DFT results

crystal & space group & case & functional & remark & atomic volume [Å^3/atom] & experiment \\
\hline
Na3AgS2 & Ibam & -0.5% biaxial strain in the (001) plane & SevenNet-l3i5 (machine-learned potential) & - & 23.6 & unstrained Na3AgS2 (Ibam): volume = 23.06 Å³/atom (diffraction) \\
GeSi3O8 & C2/m & -0.5% biaxial strain in the (100) plane & DFT (PBE) & - & 8.4 & - \\
ordered Ir2Si0.5Ge0.5 & P-6m2, No. 187 & - & DFT (PBEsol) & - & 13.9 & - \\
FeHSe2 & Pnnm, No. 58 & - & DFT-LDA & - & 13.3 & - \\
AsMn2SbO6 & R3m & -3% biaxial strain in the (0001) plane & DFT (PBE) & - & 12.7 & - \\
Fe6Ge6Sc & P6/mmm, No. 191 & collinear AFM, moments changing sign from one (0001) plane to the next & r2SCAN meta-GGA & - & 13.9 & Fe6Ge6Sc (P6/mmm): volume = 13.66 Å³/atom (diffraction) \\
HfGeSi2O8 & P3m1 & - & MACE-MPA-0 (machine-learned potential) & - & 21.2 & - \\
Na4SiCO6 & C2 & - & WC & - & 12.5 & - \\
AsAuCa & P63/mmc, No. 194 & (10-10) plane strained biaxially by -1% & DFT (PBEsol) & - & 21.5 & - \\
Ga6N5As & R32 & at 4.5 GPa & GFN1-xTB (tight binding) & doubtful: it relaxed to a cell whose proportions differ from the given one's by over 8% & 14.3 & - \\
ordered Zr0.4Hf0.6N & I4/mmm, No. 139 & - & PET-OMat-S (machine-learned potential) & - & 11.8 & - \\
FeRuSe4 & P2/m, No. 10 & - & r2SCAN meta-GGA & - & 17.5 & - \\
Nb2AsP & Pc & at 3 GPa & DFT (PBE) & - & 16.5 & - \\
ordered In0.25Al0.75N & Cm, No. 8 & - & r2SCAN meta-GGA & - & 11.6 & - \\
Mg2ZnO3 & P-3m1 & - & DFT (PBEsol) & - & 11.1 & - \\
Ag4Pd & Ccce, No. 68 & - & DFT (PBEsol) & - & 18.1 & - \\